[non-SCC DFTB (tight binding)] beta-cristobalite silicon(IV) oxide (#227), uniaxial ε_[111] = +2.4%, ε⊥ = 0 (remark: without LO-TO splitting): maximum zone-center phonon frequency (no LO-TO splitting) = 1238 1/cm; vs measured: unstrained SiO2 (rutile (stishovite), P42/mnm): highest zone-centre phonon 967 cm⁻¹ (Raman scattering)
[DFT (PBE)] LiMg2Pt (#225), biaxially strained by +1% in the (001) plane, cell otherwise fixed (remark: without LO-TO splitting): maximum zone-center phonon frequency (no LO-TO splitting) = 360 1/cm